Calculated properties

Crystal & Space group & Case & experimental value & Functional & Result \\
\hline
Ge3Si3C & Cm & +2% uniaxial deformation along [001], cell otherwise fixed & - & GGA-PBEsol & density of states within about 0.4 eV of the Fermi level 0.082 states/eV per atom \\
LuFe6Ge3Si3 & P-6m2 & +0.8% [0001] uniaxial strain & - & GGA-PBEsol & density of states within about 0.4 eV of the Fermi level 0.806 states/eV per atom; spin polarisation near the Fermi level -44.25 %; largest spin moment on one atom 1.235 μB; uniaxial stress, positive in tension 2.331 GPa \\
W2Co2CS & Pmn2_1 & - & - & GGA-PBE & density of states within about 0.4 eV of the Fermi level 0.635 states/eV per atom \\
Mo & I4/mmm & - & - & GGA-PBE & density of states within about 0.4 eV of the Fermi level 0.969 states/eV per atom \\
Nb2RuIrO8 & Cmmm & +1.5% [010] uniaxial strain & - & GGA-PBE & density of states within about 0.4 eV of the Fermi level 0.483 states/eV per atom; spin polarisation near the Fermi level -26.89 %; largest spin moment on one atom 0.685 μB; energy relative to the unstrained cell 2.714 meV/atom; uniaxial stress, positive in tension 5.294 GPa \\
TiAu & Pmma & P = 9 GPa & TiAu (orthorhombic Pmma) at ambient pressure: ordered moment 0.15 μB (for Ti, neutron diffraction) & LDA & density of states within about 0.4 eV of the Fermi level 1.081 states/eV per atom; spin polarisation near the Fermi level 2.53 %; largest spin moment on one atom 0.226 μB \\
Ag5Pb2O6 & P-31m & +6.75% [0001]/[11-20] shear strain & - & GGA-PBEsol & density of states within about 0.4 eV of the Fermi level 0.110 states/eV per atom; energy relative to the unstrained cell 1.904 meV/atom; shear stress 0.628 GPa \\
HfMoZr2S8 & C2/m & - & - & GGA-PBE & density of states within about 0.4 eV of the Fermi level 0.355 states/eV per atom; spin polarisation near the Fermi level 36.31 %; largest spin moment on one atom 1.084 μB \\
FeGe2 & Fmmm & - & FeGe2 (I4/mcm): ordered moment 1 μB (for Fe, 4.2 K, approximate) & GGA-PBE & density of states within about 0.4 eV of the Fermi level 0.458 states/eV per atom; largest spin moment on one atom 1.450 μB \\
YBCO (YBa2Cu3O7) & - & -1% biaxial strain in the (001) plane & - & r²SCAN+D3(BJ) & density of states within about 0.4 eV of the Fermi level 0.232 states/eV per atom \\
MoSeO4 & P2/m & - & - & LDA & density of states within about 0.4 eV of the Fermi level 0.454 states/eV per atom; largest spin moment on one atom 0.916 μB \\
Ti3TaSi8 & C222 & - & - & MS2 & density of states within about 0.4 eV of the Fermi level 0.263 states/eV per atom \\
HfZrAs4 & Pmn2_1 & (100) plane strained biaxially by -1.5% & - & revPBE & density of states within about 0.4 eV of the Fermi level 0.169 states/eV per atom; energy relative to the unstrained cell 5.909 meV/atom; mean in-plane stress, positive in tension -3.159 GPa \\
W3MoGeSi7 & Pm & - & - & vdW-DF-cx & density of states within about 0.4 eV of the Fermi level 0.136 states/eV per atom \\
TiSn3S4Te4 & C2/m & +5.4% shear strain between [100] and [010] & - & GGA-PBEsol & density of states within about 0.4 eV of the Fermi level 0.409 states/eV per atom; energy relative to the unstrained cell 5.243 meV/atom; shear stress 1.151 GPa \\
MnFe2Ni9 & P-3m1 & +1.5% [1-100] uniaxial strain & - & GGA-PBEsol & density of states within about 0.4 eV of the Fermi level 0.845 states/eV per atom; spin polarisation near the Fermi level -35.38 %; largest spin moment on one atom 3.195 μB; energy relative to the unstrained cell 2.147 meV/atom; uniaxial stress, positive in tension 4.248 GPa \\